Calculated properties

Task: estimate the DFT (LDA) result for trigonal thallous telluride (Tl$_{2}$Te) [P-3m1].
Answer: V/N 32.2 Å³/atom
In experiments on Tl2Te (C2/c), the volume is 32.68 Å³/atom (293 K, diffraction).

Q: What does DFT (r2SCAN) give for monoclinic ZnSnPb$_{2}$S$_{4}$ [Pm] (at 8 gigapascals)?
A: The V/N is 23.1 Å³/atom.

Task: estimate the HSE03 result for tetragonal Rh$_{4}$MnTi$_{5}$ [P4/mmm].
Answer: V/N 14.3 Å³/atom

Q: What does DFT (r2SCAN) give for orthorhombic CuAg$_{7}$ [Fmmm]?
A: The V/N is 16.6 Å³/atom.

Q: What does PET-OMAD-S (machine-learned potential) give for Pt6GeSi2 [Fmmm] (+0.8% biaxial strain in the (001) plane)?
A: The V/N is 15.8 Å³/atom.

Task: estimate the hybrid DFT (HSE06) result for trigonal Hf$_{6}$C [P-31m].
Answer: V/N 20.4 Å³/atom

Q: What does PET-OMat-S (machine-learned potential) give for Ti4In2Sn5Ge [Cm]?
A: The V/N is 20.8 Å³/atom.

Q: What does DFT (r2SCAN) give for rhombohedral BiBa$_{2}$Br [R-3m] (under biaxial strain of -3% in the (0001) plane)?
A: The V/N is 42.5 Å³/atom.